Computed values

We ran hybrid DFT (HSE06) on Hf2SnSiO8 in #71 and found that its computed minimum direct energy gap is 3.827 eV.
We ran hybrid DFT (HSE06) on SrBaFr2F6 in #225 (+1% biaxial strain in the (111) plane) and found that its computed minimum direct energy gap is 7.413 eV, its energy difference ΔE with respect to the unstrained lattice is 0.715 meV per atom and its average in-plane stress (tensile positive) is 0.483 GPa.
We ran HISS on In6P3AsSb2 in P3m1 and found that its computed minimum direct energy gap is 0.354 eV and its direction-averaged hole mass mh (harmonic mean) is 0.140 m_0.
We ran DFT (LDA) on AlInSe3 in #161 (on the lattice of InAlS3) and found that its computed minimum direct energy gap is 1.603 eV.
When YLiOSe in #160 is calculated with DD-r²SCANH, the computed minimum direct energy gap is 3.753 eV.
We ran hybrid DFT (HSE06) on SrAl2O4 in Pnma (at 5 GPa) and found that its computed minimum direct energy gap is 6.302 eV. In the lab, SrAl2O4 (P21) at ambient pressure shows a band gap of 6.5 eV.
We ran optPBE-vdW on Cu2TeBr6 in R-3 (+2.4% uniaxial strain along [1-100], other dimensions held) and found that its computed minimum direct energy gap is 1.110 eV.
We ran N12-SX on IrCa2H5 in #107 and found that its computed minimum direct energy gap is 1.643 eV and its direction-averaged hole mass mh (harmonic mean) is 1.060 m_0.
We ran hybrid DFT (HSE06) on cubic Na3SbSe4 in #217 and found that its computed minimum direct energy gap is 2.089 eV.
We ran MGGAC on Al5GaPAs5 in #156 (+2.4% biaxial strain in the (0001) plane, other dimensions held) and found that its computed minimum direct energy gap is 2.207 eV.
When ZnAu2SiTe4 in #82 is calculated with TPSSh, the computed minimum direct energy gap is 0.496 eV.
When InScRb2I4Br2 in #2 is calculated with AM05, the computed minimum direct energy gap is 1.970 eV.
When BiInS3 in P21/m (-1.6% biaxial strain in the (010) plane) is calculated with hybrid DFT (HSE06), the computed minimum direct energy gap is 2.285 eV. Experimentally, BiInS3 (Pnma) has a band gap of 1.3 eV (film, 500 nm, optical absorption).
When YAP (AlYO3) (+1.2% uniaxial strain along [100]) is calculated with DD-r²SCANH, the computed minimum direct energy gap is 8.671 eV.
We ran DFT (PBEsol) on Lu2AgAsSe2 in #119 and found that its computed minimum direct energy gap is 1.548 eV.
When AlBP2 in #115 (-0.5% uniaxial strain along [110]) is calculated with r²SCAN+D3(BJ), the computed minimum direct energy gap is 1.002 eV.